First-principles data

ZrPtSi(001) surface [Pnma, no. 62], film thickness 15.1 Å by LDA (remark: doubtful: it includes the strain energy of another functional's geometry) -> surface energy 2.89 J m⁻²
zirconia(101) surface [P42/nmc, no. 137], film thickness 14.7 Å by PBEsol -> IP 6.82 eV
hafnium oxide(100) surface [Pca21, no. 29], film thickness 10.4 Å by optB86b-vdW -> IP 7.33 eV
Y2H6P3F3 [P321, no. 150], neutral native P interstitial (P_i), supercell of 42 atoms by PBE -> net spin magnetisation per cell 1 μ_B, maximum local spin moment 0.055 μ_B
TiVGe2(100) surface [Imm2, no. 44], film thickness 4.8 Å by PBEsol -> E_vac − E_F 3.94 eV
AgCl [F-43m] by GFN1-xTB (tight binding) -> highest phonon frequency at q = 0 for the cell used in the calculation 222.3 1/cm
NaLiSe(110) surface [F-43m, no. 216], film thickness 9.2 Å by SCAN (remark: doubtful: the cells may differ in a second way, such as a distortion that only some of them made, so their differences needn't come from the stated change) -> electron affinity 1.77 eV
In3Al5N8 [Pm, no. 6], Ge substituting for In (Ge_In) (site 1 of 3), 1 out of 6 by mBJ -> theoretical maximum bandgap in the neighbourhood of the Fermi energy 2.304 eV, theoretical E_LUMO − E_HOMO 0.000 eV
GeSi5N8 [F-43m, no. 216], neutral Ge-on-Si antisite (Ge_Si) (6-fold site), 28-atom supercell, elemental reference states by PBE (remark: doubtful: it includes the strain energy of another functional's geometry) -> defect formation enthalpy ΔH_f 2.97 eV
Ge2Si [Pmn21, no. 31], neutral missing Si atom (v_Si) (site 1 of 2), supercell size: 24 atoms, chemical potential limit: Ge-rich by LDA (remark: doubtful: it includes the strain energy of another functional's geometry) -> defect formation enthalpy ΔH_f 2.49 eV
tin dioxide(0001) surface [P3221, no. 154], film thickness 10.6 Å by CHGNet 0.3.0+D3(BJ) (machine-learned potential) -> surface energy 1.02 J m⁻²
Zr2Sn2S4Te3Se, isolated sheet by PBEsol -> enthalpy of formation -0.73 eV per atom
B2 KCl [Pm-3m], (110) surface, 10.9 Å film by PBE -> IP 5.57 eV [experimental value: KCl (Fm-3m): ionisation energy = 8.6 eV (slow-electron absorption)]
NbSnSe2Te2 [P2/m] by PET-OMat-S (machine-learned potential) (remark: doubtful: it includes the strain energy of another functional's geometry) -> enthalpy of formation -0.37 eV per atom
Ta2NbCN2(010) surface [Amm2, no. 38], film thickness 4.6 Å by PBE -> E_vac − E_F 4.38 eV
InGaAsSb [R3m, no. 160] by PBE -> cell volume per atom 29.8 Å³/atom